According to PET-OMat-S (machine-learned potential), B2 RuAl (Pm-3m) (6 GPa) (remark: without LO-TO splitting) has a highest Γ-point phonon frequency of 324 cm^-1.

At the PET-OMAD-S (machine-learned potential) level, MoGeSi (Pmc2_1) (remark: without LO-TO splitting) shows a highest Γ-point phonon frequency of 426 cm^-1.

At the PET-MAD-S 1.6 (machine-learned potential) level, PbGeSi4 (Imm2) (remark: without LO-TO splitting) shows a highest Γ-point phonon frequency of 466 cm^-1.

At the PBEsol level, intermetallic PdAu (R-3m) (+0.8% biaxial strain parallel to (0001)) (remark: without LO-TO splitting) shows a highest Γ-point phonon frequency of 201 cm^-1.

According to r²SCAN, gamma-CuBr (remark: without LO-TO splitting) has a highest Γ-point phonon frequency of 133 cm^-1. In the lab, it shows a highest zone-centre phonon of 138 cm⁻¹ (single crystal, 80 K, Raman).

At the PET-OMat-S (machine-learned potential) level, D022 TaAl3 (uniaxial [110] strain of -2%) (remark: without LO-TO splitting) shows a highest Γ-point phonon frequency of 381 cm^-1.

According to PET-OMat-S (machine-learned potential), Li2Be2CTe (P4mm) (remark: doubtful: it relaxed to a cell whose proportions differ from the given one's by over 8%; without LO-TO splitting) has a highest Γ-point phonon frequency of 641 cm^-1.

At the MACE-MPA-0+D3(BJ) (machine-learned potential) level, Sc2GeSiO7 (Cm) (remark: without LO-TO splitting) shows a highest Γ-point phonon frequency of 1028 cm^-1.

At the GFN1-xTB (tight binding) level, WTiMo2S8 (P-6m2) (remark: doubtful: it relaxed to a cell whose proportions differ from the given one's by over 8%; without LO-TO splitting) shows a highest Γ-point phonon frequency of 439 cm^-1.

At the PET-MAD-S 1.6+D3(BJ) (machine-learned potential) level, rhombohedral Al4C3 (R-3m) (remark: without LO-TO splitting) shows a highest Γ-point phonon frequency of 884 cm^-1. Experiment gives Al4C3 (R-3m) a highest zone-centre phonon of 864 cm⁻¹ (the highest of six Raman-active modes, at room temperature, by Raman spectroscopy, on a powder).

According to Stillinger-Weber (force field), Cd7ZnS4Te4 (R3m) (remark: without LO-TO splitting) has a highest Γ-point phonon frequency of 434 cm^-1.

According to r²SCAN, intermetallic FePt2Pd (P4/mmm) (same cell size and shape as FePt2Ni) (remark: without LO-TO splitting) has a highest Γ-point phonon frequency of 264 cm^-1.